Computed values

+1% strained Rh3Ag/Ir(111) surface at 150 °C
functional: our DFT code (PBE)
centre of gravity of the d band: -1.81 eV
lowest energy of exchange with the subsurface layer: 0.24 eV
energy change upon adsorption of CO: -2.00 eV
C–O stretch frequency of on-top CO: 2012 cm-1

In2Ge3Te3O18 (R32)
functional: DFT-r2SCAN
formation energy from the elements: -1.42 eV/atom

YbPtGe (Pnma)
functional: r²SCAN+rVV10
magnetic moment per atom: 0.00 Bohr magnetons per atom
observed: saturation moment per atom 0.1833 μB (single crystal, along b, magnetization at 2 K)

strontium nitride bromide (#166), Se on the Br site
functional: r²SCAN, against HSE06's band edges
acceptor ionization energy: 0.61 eV
energy separation between the deepest defect level and the nearest band edge: 0.61 eV

scandium nickel arsenide ScNiAs (#216)
functional: HSE06 with spin-orbit coupling
offset of the lowest direct bandgap above the fundamental bandgap (HSE06 hybrid functional with spin–orbit interaction): 0.93 eV
HSE06 band gap reduction due to spin-orbit coupling: 0.03 eV

La-Os-Zn compound La2OsZn (#225), (111) face, a different cut
functional: r²SCAN+rVV10
remark: perhaps lowered by a distortion
surface energy σ: 0.83 J/m²

Th3N2S2F2 (I4mm)
functional: vdW-DF3-opt2
magnetic moment per atom: 0.00 Bohr magnetons per atom

−1% strained Ag3Pd/Ag(111) surface at 30 °C
functional: VASP (RPBE)
centre of gravity of the d band: -3.70 eV
lowest energy of exchange with the subsurface layer: -0.27 eV
energy change upon adsorption of CO: -0.908 eV
M–CO stretching frequency of atop CO: 406 cm-1
surface coverage of adsorbed CO: 0.25 ML

cobalt aluminum oxide CoAl3O6 (#7)
functional: DFT-r2SCAN
compression modulus: 260 GPa

LuSnSbO6 (#33)
functional: DFT-r2SCAN
D_calc: 7.82 g/cm³
ΔE vs. competing phases: 11 meV atom⁻¹
energy of cohesion: 5.37 eV/atom

silicon grown at 1200 °C with gallium and tin doping concentrations of 10^19.5 and 10^20 cm⁻³
functional: HSE with exchange set by host (25% Si, 33% Ge)
log₁₀ of the valence-band hole concentration in cm⁻³: 19.50
log10 of the solid solubility limit in atoms/cm³: 20.06
supersaturation Δμ: -0.115 eV

Tl recoil in AlAs under −2% strain
functional: VASP (LDA)
atomic displacement threshold energy (Ed): 12.8 eV
barrier height for the return path: 0.274 eV